Simulation summary

LAK run on CdTi2SnO6 [R3] (remark: doubtful: it includes the strain energy of another functional's geometry) finished: formation energy from the elements = -2.54 eV atom⁻¹
PET-OMat-S+D3(BJ) (machine-learned potential) run on cubic gallium monophosphide finished: compression modulus = 82 GPa [measured: bulk modulus = 88 GPa (293 K)]
revPBE run on MgPb2S2Se [Immm, #71], under biaxial strain of -3.6% in the (001) plane, other dimensions fixed finished: strain-induced change in total energy = 26.84 meV per atom, ⟨σ∥⟩ (tension positive) = -5.020 GPa
rev-vdW-DF2 run on Ti3ReTe8 [P-6m2], at 0.5 GPa finished: lattice parameter along the a axis = 3.697 Å, c lattice constant = 26.79 Å, volumetric mass density = 7.073 g/cm3, average distance from each atom to its closest neighbor = 2.761 Å, average nearest-neighbor distance at the 3-coordinate Te site = 2.762 Å
GFN1-xTB (tight binding) run on Ti [Fm-3m] finished: volume per atom = 18.4 Å3/atom [measured: Ti (P63/mmc): volume = 17.66 Å³/atom (diffraction)]
PBE run on Al2O6ScY [P-3m1, #164] finished: formation energy from the elements = -3.24 eV atom⁻¹
PBE+D3 run on Ga2SeS, sheet (remark: without LO-TO splitting) finished: highest phonon wavenumber at q = 0 (without LO–TO splitting) = 339 1/cm
PBE run on CrMo7N8 [Cm, #8], -1% equibiaxial strain in (001) finished: lattice parameter along the a axis = 9.818 Å, length of lattice vector b = 5.659 Å, c lattice constant = 5.634 Å, volumetric mass density = 8.868 g/cm3, average distance from each atom to its closest neighbor = 2.116 Å, shortest bond length from Cr to its first coordination sphere = 2.048 Å
HSE06 run on GeO (germanous oxide) [P4/nmm, #129] finished: calculated bandgap energy = 1.48 eV
PBE run on Pt4SiGe3 [Pm] finished: formation energy from the elements = -0.32 eV atom⁻¹
PBE+D3 run on AlAsGaSb [P3m1, #156] finished: lowest zone-center optical phonon frequency (negative if imaginary) = 49.73 1/cm
PBE run on PtTe2 (platinum ditelluride) [Pa-3, #205] finished: volume per atom = 24.9 Å3/atom [measured: PtTe2 (P-3m1): volume = 24.43 Å³/atom (diffraction)]